Simulation summary

formula; space group; case; experiment; functional; remark; result
InGaO3 (0001) surface; R-3, no. 148; 19.1 Å thick layer; -; PBE+D3(BJ); doubtful: it includes the strain energy of another functional's geometry; surface formation energy 1.4 J/m^2
RuIr (11-20) surface; P-6m2, no. 187; 5.4 Å thick layer; -; PW91; -; DOS near EF (about ±0.2 eV) 1.583 states/eV per atom
ScS; Immm, no. 71; -; -; WC; -; DOS near EF (about ±0.4 eV) 0.512 states/eV per atom
CsZnBAsPO8; P1, no. 1; -; -; MACE-MPA-0 (machine-learned potential); -; "polycrystalline shear modulus in the Voigt-Reuss-Hill approximation 14.62 GPa; Hill-averaged Young's modulus 36.88 GPa; ω_max(Γ) of the simulation cell 1093 1/cm; energy of mixing ΔE_mix (reference states: CsZnBP2O8 and CsZnBAs2O8, both in space group P-1) 2.214 meV atom⁻¹; polycrystalline Poisson's ratio ν (Hill average) 0.261; speed of sound (longitudinal, polycrystalline) 3.569 km/s"
Na2FeO4; Cmcm; -; a = 5.675, b = 9.349, c = 7.16 Å (powder, diffraction cell quoted from ICSD 50478, on the paper's own axes); PBE; -; "a 5.903 Å; cell parameter along the b axis 9.348 Å; unit cell dimension c 7.211 Å"
rhombohedral Ni3C; -; -; Ni3C (hexagonal, R-3c): formation enthalpy 36 kJ/mol, or 0.0933 eV/atom (298 K); PBE; doubtful: it includes the strain energy of another functional's geometry; formation enthalpy 0.0 eV/atom
ε-FeSi; P213; (001) surface, 11.2 Å film; -; PBEsol; doubtful; work function φ 4.6 eV
MgGeN2; P3m1, no. 156; In at the Ge position (In_Ge), 1 in every 9 substituted; -; PBE; -; substitution energy 1.1 eV
InTe; -; I substituting for Te in a sheet, 5.56% I; -; PBE; -; "calculated largest spacing between adjacent energy levels near the Fermi level 1.171 eV; calculated HOMO-LUMO gap 0.000 eV"
B2GaAl2P5; R3m, no. 160; -; -; LDA; -; harmonic mean of the directional hole effective masses 0.309 m0
Mg2ZnSi2; P2/c, no. 13; -; -; PET-OMAD-S (machine-learned potential); -; formation enthalpy 0.1 eV/atom
Ti5NbN6; P-3m1, no. 164; -; -; TPSS; -; DOS near EF (about ±0.4 eV) 0.423 states/eV per atom
Na4RuIrO6; C2, no. 5; -; -; PBE; -; "average distance from Ir to its 6 nearest neighbors 2.076 Å; average distance from Ru to its 6 nearest neighbors 2.036 Å"
YNbO4 (100) surface; P21, no. 4; 10.2 Å thick layer; -; vdW-DF-C09; -; electron affinity 4.0 eV
Zr2Hf2C3N; I4/mmm, no. 139; -; -; PBEsol; -; average volume per atom 12 Å^3/atom
rutile ZnF2 (110) surface; -; 6.7 Å thick layer; -; HSE06@PBE; -; electron affinity 4.6 eV